Simulation summary

According to r2SCAN+SOC, Hf2PdAu3 [P4mm] has a density of states N(E) averaged over approximately EF ± 0.4 eV of 0.264 states/eV per atom.
According to HSE03, Ti6Zr2HfCN2 [Cm] has an atomic volume of 15.2 Å3/atom.
According to DSH+SOC, CdPb2S2Se [P-3m1] has a computed energy band gap of 0.86 eV.
At the LDA level, AgCuSc2Se4 [Cm] (P = 3 GPa) shows an atomic volume of 19.7 Å3/atom.
At the r2SCAN+D4 level, AgRb5O2Te [P4/mmm] (remark: doubtful) shows a conduction-band effective mass of 0.60 m_0.
According to PET-MAD-S 1.6 (machine-learned potential), In6N2P3As [P3m1] has a bulk elastic modulus of 77 GPa.
At the SevenNet-0+D3(BJ) (machine-learned potential) level, cubic gallium nitride shows an atomic volume of 11.5 Å3/atom. In the lab, GaN (P63mc) shows a volume of 11.52 Å³/atom (diffraction).
According to PBEsol, ordered Mg0.25Cd0.25Hg0.25Zn0.25S [Pm] has a speed of sound (shear waves, polycrystal) of 2.034 km s⁻¹ and a θD from elastic constants of 240.3 K.
At the HSE06+D3(BJ) level, BaPbI [R-3m] (remark: doubtful: it includes the strain energy of another functional's geometry) shows a ΔHf of -1.40 eV/atom.
According to r2SCAN, Bi2MnO6 [P-31m] (remark: not the ground state) has a density of states N(E) averaged over approximately EF ± 0.4 eV of 0.319 states/eV per atom, an electron spin polarization in an energy window around EF of -2.07 %, a highest phonon frequency at q = 0 for the cell used in the calculation of 488.4 cm^-1 and a largest local spin magnetic moment μ_spin of 2.763 μ_B.
According to r2SCAN, 9R-BaRuO3 [R-3m] (-0.8% uniaxial strain along [0001]) has a softest optical mode frequency at q = 0 (negative if unstable) of 72.29 cm^-1.
According to LDA, MgAl2B6 [R-3m] has a ΔHf of -0.14 eV/atom.